Calculated properties

PBE+D3(BJ) gives TiMoS4 [P-6m2] ((0001) biaxial strain, ε = -4.5%) a strain perpendicular to the (0001) plane of 1.563 %.
PET-OMat-S (machine-learned potential) predicts that CoNiSi2Ge2 [R-3m] has a formation energy from the elements of -0.28 eV/atom.
PBEsol predicts that Pb2SnTiO6 [P4/mmm] has a volume of 12.8 Å3/atom.
PBEsol gives ScSi2NbO8 [I-4m2] (same cell size and shape as LuSi2NbO8) a reciprocal of the direction-averaged inverse hole effective mass of 2.279 m_0.
PBE predicts that TaNbO5 [I4mm] (at 2 gigapascals) has an a of 5.267 angstrom, a lattice constant c of 9.545 angstrom, a density of 4.437 g/cm³, an average nearest-neighbor distance ⟨d_NN⟩ of 1.907 angstrom, a minimum first-shell distance around O of 1.884 angstrom and a maximum distance from O to its first-shell neighbors of 1.934 angstrom.
AM05 gives Au2TiMoO6 [P4/mmm] a volume of 11.7 Å3/atom.
SevenNet-0+D3(BJ) (machine-learned potential) gives WGe2SiO8 [C2/m] a volume of 9.8 Å3/atom.
PBE+D3(BJ) predicts that antifluorite Li2O ((111) biaxial strain, ε = +1%) has a calculated band gap of 5.06 eV. In experiments on unstrained Li2O (Fm-3m), the optical gap is 6.6 eV (optical absorption).
PBEsol gives TiSi [F-43m] a formation energy from the elements of 0.68 eV/atom. Experimentally, TiSi (Pnma) has a formation enthalpy of -39.2 kcal/mol, or -0.85 eV/atom (298 K).
GLLB-SC gives Hg2ZnTe3 [C2] (+2% biaxial strain in the (001) plane, other dimensions held) an average electron effective mass of 0.32 m_0.
PBEsol+D3 gives wurtzite GaAs [P63mc] (+3% biaxial strain in the (0001) plane) a lowest zone-center optical phonon frequency (negative if imaginary) of 50.70 cm-1.
PBE gives PtNi3Ti2Si2 [Pm] ([001] axis strained uniaxially by +2.4%) an electronic density of states near the Fermi level (within about 0.2 eV) of 0.462 states/eV per atom, a strain energy of 2.459 meV per atom and a uniaxial stress (tension positive) of 2.786 GPa.